Simulation summary

δ-NbN
functional: DFT (PBE)
remark: without LO-TO splitting
highest optical phonon frequency at Γ: 375 cm-1

IrSi2 (space group Fm-3m), +1.2% uniaxial strain along [001]
functional: DFT (r2SCAN)
remark: without LO-TO splitting
highest optical phonon frequency at Γ: 315 cm-1

MgHg3S4 (space group Amm2)
functional: PET-MAD-S 1.6 (machine-learned potential)
remark: without LO-TO splitting
highest optical phonon frequency at Γ: 331 cm-1

InAlGa2As2Bi2 (space group Pm)
functional: MACE-MPA-0 (machine-learned potential)
remark: without LO-TO splitting
highest optical phonon frequency at Γ: 302 cm-1

rocksalt RbCl
functional: DFT (r2SCAN)
remark: without LO-TO splitting
highest optical phonon frequency at Γ: 120 cm-1
expt.: RbCl (Fm-3m): highest zone-centre phonon 118 cm⁻¹ (film, far-infrared transmission)

SiGeC2 (space group P-6m2), -2.25% biaxial strain in the (10-10) plane
functional: GFN1-xTB (tight binding)
remark: without LO-TO splitting
highest optical phonon frequency at Γ: 914 cm-1

MoSi2-type Au2Al (space group I4/mmm)
functional: DFT (PBEsol)
remark: without LO-TO splitting
highest optical phonon frequency at Γ: 201 cm-1

HfMoN2 (space group P-3m1)
functional: SevenNet-0 (machine-learned potential)
remark: without LO-TO splitting
highest optical phonon frequency at Γ: 656 cm-1

BiSbSe3, sheet
functional: DFT (PBEsol)
remark: without LO-TO splitting
highest optical phonon frequency at Γ: 201 cm-1

Al2PSb (space group R3m), -0.5% (0001) biaxial strain
functional: MACE-MPA-0 (machine-learned potential)
remark: without LO-TO splitting
highest optical phonon frequency at Γ: 411 cm-1

GaAlN2 (space group P3m1), -1% biaxial strain in the (11-20) plane
functional: SevenNet-0 (machine-learned potential)
remark: without LO-TO splitting
highest optical phonon frequency at Γ: 671 cm-1

TiSiO4 (space group Pmn2_1)
functional: rigid-ion Morse (force field)
remark: without LO-TO splitting
highest optical phonon frequency at Γ: 956 cm-1

RhCu3 (space group Cmmm), under biaxial strain of +1.5% in the (001) plane, other dimensions fixed
functional: DFT (PBEsol)
remark: without LO-TO splitting
highest optical phonon frequency at Γ: 259 cm-1

TaRuIrCo (space group Pmmm)
functional: PET-OMat-S (machine-learned potential)
remark: without LO-TO splitting
highest optical phonon frequency at Γ: 204 cm-1

Ge2SSe (space group Pmn2_1), under 1.5 GPa
functional: rVV10
remark: without LO-TO splitting
highest optical phonon frequency at Γ: 284 cm-1

AlN (space group Fm-3m)
functional: LAK
remark: without LO-TO splitting
highest optical phonon frequency at Γ: 484 cm-1
expt.: AlN (F-43m): highest zone-centre phonon 646 cm⁻¹ (film, infrared spectroscopic ellipsometry)